Simulation summary

| formula | symmetry | case | theory | remark | result | measured |
|---|---|---|---|---|---|---|
| Sr2Ba2P2O | I4/mmm, no. 139 | - | DFT-r2SCAN | without LO-TO splitting | highest-frequency Γ mode without LO–TO splitting 341 1/cm | - |
| Pb6CdSe7 | I4/mmm | +1% biaxial strain in the (110) plane, other dimensions held | DFT-PBEsol | - | calculated lowest direct band-gap energy E_dir 0.353 eV | - |
| SnGeO4 | P2_1/c, no. 14 | - | DFT-PBEsol | - | cell volume per atom 9.9 Å3/atom | - |
| Cd3PClI2 | Pm, no. 6 | - | DFT-PBEsol | - | calculated lowest direct band-gap energy E_dir 1.214 eV | - |
| GaNbO4 (gallium orthoniobate) | I-4m2, no. 119 | - | DFT-HSE06 | - | calculated VBM–CBM gap 3.17 eV | - |
| ZnY2GeO6 | R3, no. 146 | - | HISS+SOC | without LO-TO splitting | highest-frequency Γ mode without LO–TO splitting 732 1/cm | - |
| WNbSSe3 | P3m1, no. 156 | (0001) plane strained biaxially by +1.6%, remaining dimensions unchanged | HSE06+D3(BJ) | - | density of states within about 0.2 eV of the Fermi energy 0.391 states/eV per atom; total energy per atom referenced to zero strain 7.263 meV atom⁻¹; direction-averaged in-plane stress σ_ip (positive for tension) 3.903 GPa | - |
| WHfTiO6 | P1 | - | MS-B86bl | doubtful: it includes the strain energy of another functional's geometry | heat of formation -2.39 eV atom⁻¹ | - |
| Sn2GeSi5 | R3m, no. 160 | - | rev-vdW-DF2 | - | cell volume per atom 24.5 Å3/atom | - |
| Ni2Ce3O6 | I4/mmm, no. 139 | - | WC | - | density of states within about 0.4 eV of the Fermi energy 1.370 states/eV per atom; spin polarisation of the electronic states near the Fermi level 51.20 %; largest atomic spin magnetic moment 0.512 μ_B | - |
| AsPO4 | Cmcm | - | MACE-MPA-0 (machine-learned potential) | doubtful: it relaxed to a cell whose proportions differ from the given one's by over 8% | heat of formation -1.85 eV atom⁻¹ | - |
| TaPd | P4/nmm | -0.8% uniaxial strain along [100] | DFT-r2SCAN | - | min. optical phonon freq. at Γ (imag. as negative) 132.3 1/cm | - |
| Zn2LaMgGe2 | P-3m1, no. 164 | - | DFT-r2SCAN | - | bulk resistivity at room temperature 25.2 micro-ohm cm | - |
| KH2I | Pmmn, no. 59 | - | DFT-r2SCAN | - | cell volume per atom 32.5 Å3/atom | - |
| Cu3Ni2Ba | P6/mmm, no. 191 | - | DFT-r2SCAN | - | calculated VBM–CBM gap 0.00 eV | - |
| Sc2CsRbSe4 | P-6m2, no. 187 | - | DFT-PBEsol | - | m_h* (harmonic average over directions) 0.448 mₑ; shear modulus (VRH average) 25.78 GPa; E_Hill 64.38 GPa; elastic constant C11 73.13 GPa; elastic constant C12 26.20 GPa | - |
| Ir2Ti3Si3 | P-62m, no. 189 | - | PET-OMAD-S (machine-learned potential) | - | K_0 167 GPa | - |
| AgAlS2 (silver thioaluminate) | R-3m, no. 166 | - | PET-OMat-S (machine-learned potential) | - | cell volume per atom 20.1 Å3/atom | AgAlS2 (P3m1): volume = 18.14 Å³/atom (diffraction) |
| Al2YSc2N5 | R3m, no. 160 | +1.5% biaxial strain parallel to (0001) | HISS | - | min. optical phonon freq. at Γ (imag. as negative) 116.8 1/cm | - |
| ZnGaNi2 | P6_3/mmc, no. 194 | - | DFT-HSE06 | - | calculated VBM–CBM gap 0.00 eV | - |
| Al3Ir3ZrHf2Mg3 | Imm2, no. 44 | - | DFT-PBEsol | doubtful | m_h* (harmonic average over directions) 0.625 mₑ | - |
| chalcopyrite CdGeP2 | I-42d | -1% biaxial strain in the (001) plane | DFT-HSE06 | - | out-of-plane strain ε_⊥ for the (001) orientation 1.122 % | - |
| Li2SnO3 | Cmmm | - | r2SCAN+D3(BJ)-ATM | - | calculated VBM–CBM gap 3.11 eV | - |
| cubic strontium difluoride | Fm-3m, no. 225 | starting from the orthorhombic Pnma phase | DD-r2SCANH | doubtful: a label or description may not fit the structure that was computed | calculated VBM–CBM gap 12.10 eV | - |
| Pt3Ge | Pm-3m, no. 221 | lattice parameters set to Ni3Ge values | PBEsol+SOC | - | density of states within about 0.2 eV of the Fermi energy 0.333 states/eV per atom | - |
| In5AlAs3Bi3 | P3m1 | -3% uniaxial strain along [11-20], other dimensions held | DFT-r2SCAN | without LO-TO splitting | highest-frequency Γ mode without LO–TO splitting 350 1/cm | - |
| BiNi6Sb | Cmmm, no. 65 | - | DFT-PBEsol | - | cell volume per atom 12.9 Å3/atom | - |
| Al4NP2As | Amm2 | - | PET-OMAD-S (machine-learned potential) | - | shear modulus (VRH average) 42.90 GPa; E_Hill 111.0 GPa; Poisson's ratio (Voigt–Reuss–Hill average) 0.293; empirically predicted hardness H_V 6.477 GPa; longitudinal acoustic velocity (polycrystalline average) 7.016 km/s; v_t (polycrystal) 3.794 km/s | - |
| PbGe8C | R3m | - | DFT-r2SCAN | doubtful: the cell may not be fully relaxed; without LO-TO splitting | highest-frequency Γ mode without LO–TO splitting 613 1/cm | - |
| Ir3Si2 | P-3m1, no. 164 | - | DFT-r2SCAN | - | heat of formation -0.68 eV atom⁻¹ | - |
| Sn3SeS5 | P3m1, no. 156 | +0.75% biaxial strain parallel to (0001) | rVV10 | - | min. optical phonon freq. at Γ (imag. as negative) 23.85 1/cm | - |
| Ta2WSnSe8 | P3m1 | - | rVV10 | - | cell volume per atom 23.5 Å3/atom | - |